According to RPBE, NdB6 (Pm-3m) (remark: 4f levels left out) has a calculated band gap of 0.00 eV. According to HSEsol, In₃Gd (Pm3̄m) has a formation enthalpy of -0.54 eV atom⁻¹. At the an optimally tuned hybrid level, geikielite (MgTiO3) (R-3) (on the r2SCAN structure) shows a calculated band gap of 5.98 eV. Experiment gives it a band gap of 3.7 eV (geikielite). According to r2SCAN+D3, Ga₄Pb₄GeS₁₂ (P4̄2₁c) has a lattice parameter a of 12.674 Å and a cell length c of 6.118 Å. Experiment gives it a = 12.673, c = 6.128 Å (293 K, diffraction). According to r2SCAN0, cubic SrF2 (Fm-3m) has a zone-center transverse-optic mode frequency ωTO of 226 cm-1. Experiment gives SrF2 (Fm-3m) a zone-centre TO phonon of 213 cm⁻¹ (300 K). At the r2SCAN0 level, NaCl-type calcium monotelluride shows a calculated minimum vertical gap between the valence and conduction bands of 4.50 eV. At the r2SCANh level, layered VLiO₂ shows a lattice parameter a of 2.910 Å and a cell length c of 14.484 Å. Experiment gives VLiO2 (R-3m) a = 2.841, c = 14.75 Å (layered). At the DFT (PBEsol) level, AgNbO3 (Pbcm) shows a calculated band gap of 1.57 eV. Experiment gives it a band gap of 2.8 eV (polycrystal, UV-vis absorption). At the DFT (PBE) level, LaFe4Sb12 (Im-3) shows a V/N of 22.8 Å^3/atom. According to r2SCAN0, Heusler Mn2VAl (Fm-3m) has a μ_spin(Mn) of 4.05 μ_B and a μ_spin(V) of 2.62 μ_B. Experiment gives Mn2VAl (Fm-3m) an ordered moment of 1.5 μB (for Mn, give or take 0.3, by neutron diffraction) and an ordered moment of 0.9 μB (for V, by neutron diffraction). At the r2SCAN meta-GGA level, C14 Cr₂Ti shows an aggregate shear modulus of 74.1 GPa, an orientation-averaged Young's modulus of 199 GPa, a Poisson's ratio of a randomly oriented polycrystal of 0.343, an elastic stiffness coefficient c11 of 333 GPa, an elastic stiffness coefficient c12 of 149 GPa and an elastic stiffness coefficient c13 of 158 GPa. According to MS2, beta-BiKSe₂ has a V/N of 30.1 Å^3/atom. In the lab, it shows a volume of 30.22 Å³/atom (298 K, diffraction). According to vdW-DF3-opt2, sinoite (disilicon dinitride oxide) has a calculated minimum vertical gap between the valence and conduction bands of 4.91 eV. At the r2SCAN+D3 level, eulytite (bismuth orthosilicate) shows a lattice parameter a of 10.253 Å. In experiments on it, a = 10.3 Å (eulytite, neutron diffraction). At the HSE06 hybrid DFT level, yttrium hypocarbide electride shows a V/N of 23.0 Å^3/atom. In experiments on it, the volume is 22.71 Å³/atom (diffraction). At the RPBE level, alpha-silver gallate (R3̄m) shows an elastic stiffness coefficient c33 of 342 GPa, an elastic stiffness coefficient c44 of 16.6 GPa and an elastic stiffness coefficient c66 of 62.6 GPa.